First-principles data

Formula & Space group & Functional & Volume [Å³ per atom] & experiment \\
\hline
ordered MoSe0.5Te1.5 & No. 11 & LDA & 24 & - \\
ordered Zn2Sn0.5Si0.5O4 & No. 216 & rigid-ion Morse (force field) & 10 & - \\
ordered Al2Hf0.5Zr0.5O5 & No. 38 & PBEsol & 11 & - \\
ordered Hg0.5Zn0.5S & No. 160 & PET-OMat-S (machine-learned potential) & 23 & - \\
InBP2 & No. 115 & PBE & 18 & - \\
Na3LiSb2Nb2O12 & R3 & MACE-MPA-0 (machine-learned potential) & 12 & - \\
ZrGeTe4 & No. 36 & PBE & 32 & volume 29.04 Å³/atom (150 K, diffraction) \\
Mn2P2As3Cl3 & No. 157 & rev-vdW-DF2 & 21 & - \\
Ga4Sc3AlO12 & No. 1 & r²SCAN+rVV10 & 11 & - \\
ordered In0.5Ga1.5O3 & No. 146 & MACE-MPA-0 (machine-learned potential) & 11 & - \\
ordered Ta0.25Nb0.75 & No. 225 & PET-MAD-S 1.6 (machine-learned potential) & 18 & - \\
Sn3Ge5 & P-43m & PBEsol & 27 & - \\
CdP4 & P21/c & PET-OMat-S+D3(BJ) (machine-learned potential) & 20 & volume 20.67 Å³/atom (diffraction) \\
InGaAlP3 & No. 156 & PET-OMAD-S+D3(BJ) (machine-learned potential) & 21 & - \\
HfSnSi2O8 & No. 2 & PBE & 10 & - \\
Hf2TiS6 & No. 12 & rev-vdW-DF2 & 21 & - \\
AgCuAl3 & No. 156 & EAM (force field) & 17 & - \\
rock-salt SrS & Fm-3m & r²SCAN+D3(BJ) & 27 & volume 27.14 Å³/atom (diffraction) \\
TiSnO4 & No. 65 & PBEsol & 11 & - \\
MnVO4 & No. 65 & RPBE & 10 & - \\
D019 NbCo3 & - & PET-OMat-S (machine-learned potential) & 12 & - \\
Ti3NiSi4 & No. 6 & PET-OMat-S (machine-learned potential) & 14 & - \\
Y2Sc3N5 & No. 139 & PBEsol & 13 & - \\
NiAl5 & No. 10 & r2SCAN & 14 & - \\